Simulation summary

## silicon phosphide in #107
r²SCAN+rVV10 results
volume: 15.9 Å³/atom
experiment: SiP (Cmc21): volume = 20.64 Å³/atom (293 K, diffraction)

## CdZn₂SeTe₂ in #44
Stillinger-Weber (force field) results
volume: 28.1 Å³/atom

## PbCdSn₂Se₄ in #10, +1.6% (001) biaxial strain
HISS results
volume: 26.9 Å³/atom

## CdIr₂Ge₂ in #139
LDA results
volume: 16.9 Å³/atom